At the MACE-MPA-0+D3(BJ) (machine-learned potential) level, AsH in Cm shows a volume per atom of 17.1 A^3/atom.
At the r²SCAN level, Sr2YAgSe4 in P2/m shows a volume per atom of 27.3 A^3/atom.
At the GGA-PBEsol level, ScMoC$_2$ in P6$_3$/mmc shows a volume per atom of 10.8 A^3/atom.
According to r²SCAN, MgZnCd$_2$Te$_4$ in Cm (-3% biaxial strain in the (010) plane) has a volume per atom of 32.1 A^3/atom.
At the PET-OMat-S (machine-learned potential) level, InAl$_3$Sb$_4$ in P3m1 (+3% biaxial strain in the (11-20) plane) shows a volume per atom of 33.1 A^3/atom.
According to PET-OMat-S (machine-learned potential), MgIn3 in Fmmm (remark: doubtful) has a volume per atom of 25.4 A^3/atom.
According to TM, CaFeMnP2 in I-4m2 has a volume per atom of 14.2 A^3/atom.
According to PET-OMAD-S (machine-learned potential), alpha-gallium oxide has a volume per atom of 9.7 A^3/atom. Measurements on Ga2O3 (C2/m) find a volume of 10.44 Å³/atom (273 K, diffraction).
According to r²SCAN, Rb$_2$NaRhI$_4$Br$_2$ in C2/m (at 1 GPa) has a volume per atom of 35.0 A^3/atom.
According to HSE06, In$_2$Ga$_2$AsP$_3$ in C2 has a volume per atom of 23.5 A^3/atom.
According to HSE06, nickel disilicide in Fm$\bar{3}$m (+1% uniaxial strain along [110]) has a volume per atom of 13.0 A^3/atom. In experiments on unstrained NiSi2 (Fm-3m), the volume is 13.17 Å³/atom (diffraction).
At the GFN1-xTB (tight binding) level, InGa$_3$P$_4$ in Amm2 shows a volume per atom of 23.2 A^3/atom.
At the GGA-PBEsol level, NiPt$_2$Au$_9$ in C2/m (+1.5% biaxial strain in the (001) plane) shows a volume per atom of 16.3 A^3/atom.
According to MACE-MPA-0 (machine-learned potential), ZrTaV$_{10}$ in C2/m has a volume per atom of 14.6 A^3/atom.
At the PET-OMAD-S (machine-learned potential) level, In$_3$P$_2$As in Imm2 shows a volume per atom of 26.3 A^3/atom.
At the HSE06 level, NaIrSSe in R3m shows a volume per atom of 23.0 A^3/atom.